Simulation summary

Fe₃Co₃Pt₂ (space group #47), [100] axis strained uniaxially by +1.5% | MACE-MPA-0 (machine-learned potential) | volume: 12.8 Å³/atom
RuMo₂Si₆ (space group #164) | PBEsol | volume: 15.2 Å³/atom
Ta₂NbCrN₄ (space group #156), +2.4% (0001) biaxial strain | PBE (remark: doubtful) | volume: 12.7 Å³/atom
Sc₂InN₃ (space group #71) | PBEsol | volume: 11.7 Å³/atom
zinc-blende WC | rev-vdW-DF2 | volume: 12.8 Å³/atom [measured: WC (P-6m2): volume 10.38 Å³/atom (300 K, diffraction)]
RuCoNiSi₆ (space group #107) | r2SCAN | volume: 13.4 Å³/atom
TiIr₃Si₃Ge (space group #6) | vdW-DF-cx | volume: 15.1 Å³/atom
HfSiO₄ (space group #65) | r2SCAN | volume: 10.1 Å³/atom [measured: HfSiO4 (I41/amd): volume 10.73 Å³/atom (diffraction)]
TbTe (space group #187) | SevenNet-l3i5 (machine-learned potential) | volume: 29.9 Å³/atom [measured: TbTe (Fm-3m): volume 28.89 Å³/atom (diffraction)]
ordered NbAs₀.₅P₀.₅ (space group #44), +1.6% (001) biaxial strain | PBEsol | volume: 16.6 Å³/atom
4H-ZnS | MACE-MPA-0 (machine-learned potential) | volume: 20.2 Å³/atom [measured: volume 19.81 Å³/atom (4-layer polytype, diffraction)]
hexagonal La2O3 (space group P-3m1) | WC | volume: 16.1 Å³/atom [measured: La2O3 (Ia-3): volume 18.62 Å³/atom (diffraction)]
Ta₃WO₈ (space group #65) | PBEsol | volume: 11.5 Å³/atom
zinc-blende Si₀.₅Ge₀.₅, -1.5% (001) biaxial strain | PET-OMAD-S (machine-learned potential) | volume: 20.8 Å³/atom
NbReS2Se2 (space group R3m) | PBE+D3(BJ) | volume: 18.6 Å³/atom
B2 AlNi | PBEsol | volume: 11.7 Å³/atom [measured: volume 11.96 Å³/atom (diffraction)]
TiPdSi₂ (space group #31) | PBEsol | volume: 14.1 Å³/atom
Mn₃ZnN (space group #221) | r2SCAN (remark: doubtful) | volume: 12.4 Å³/atom [measured: volume 11.88 Å³/atom (diffraction)]
Ba₂SnTiO₆ (space group #38), [001] axis strained uniaxially by +1.5% | rigid-ion Morse (force field) (remark: doubtful) | volume: 13.5 Å³/atom
LiNbO3-type ZnGeO3 (space group R3c), +1% biaxial strain in the (10-10) plane | PBE | volume: 10.1 Å³/atom
VFeCoGe (space group #216) | PBE | volume: 11.8 Å³/atom
PbMn₄SeTe₄ (space group #160) | PBEsol | volume: 31.2 Å³/atom
PbCaZr₂O₆ (space group #160) | PBEsol | volume: 14.3 Å³/atom
SrHF (space group #216), +1.5% (001) biaxial strain | LAK | volume: 16.9 Å³/atom